DFT (LDA) predicts that NaN3 (R-3m) (+3% uniaxial strain along [0001]) has a volume of 13 Å³ per atom. SCAN predicts that L12 Pt3Sn (Pm-3m) (at 6 GPa) has a volume of 15 Å³ per atom. As measured, Pt3Sn (Pm-3m) at ambient pressure has a volume of 16.00 Å³/atom (diffraction). DFT (LDA) gives SnCdSe2 (R-3m) a volume of 24 Å³ per atom. DFT (PBE) predicts that zinc blende boron phosphide (No. 216) has a volume of 12 Å³ per atom. In the lab, it shows a volume of 11.77 Å³/atom (diffraction). PET-OMAD-S (machine-learned potential) predicts that RbAgBr2 (P4/mmm) has a volume of 31 Å³ per atom. DFT (r2SCAN) gives rock salt yttrium monosulfide a volume of 21 Å³ per atom. As measured, it has a volume of 20.65 Å³/atom (diffraction). PET-MAD-S 1.6+D3(BJ) (machine-learned potential) gives zinc-blende AlAs (F-43m) (-1% biaxial strain in the (111) plane) a volume of 22 Å³ per atom. As measured, unstrained AlAs (F-43m) has a volume of 22.67 Å³/atom (diffraction). DFT (PBE) gives anatase (titania) (external pressure of 7.5 GPa) a volume of 11 Å³ per atom. In the lab, TiO2 (I41/amd) at ambient pressure shows a volume of 11.17 Å³/atom (diffraction). SevenNet-0 (machine-learned potential) predicts that tetragonal NiSi₃P₄ (No. 121) (under biaxial strain of -1% in the (001) plane) has a volume of 18 Å³ per atom. When unstrained NiSi3P4 (I-42m) is measured, the volume is 17.22 Å³/atom (diffraction). PET-OMat-S (machine-learned potential) gives CsCl-type ruthenium monosilicide (No. 221) a volume of 13 Å³ per atom. PET-OMAD-S (machine-learned potential) gives trigonal Zn₂SrSb₂ (No. 164) (under biaxial strain of +1.5% in the (0001) plane) a volume of 27 Å³ per atom. In experiments on unstrained Zn2SrSb2 (P-3m1), the volume is 27.06 Å³/atom (diffraction). EAM (force field) predicts that cubic Cu₃Pt (No. 221) has a volume of 12 Å³ per atom.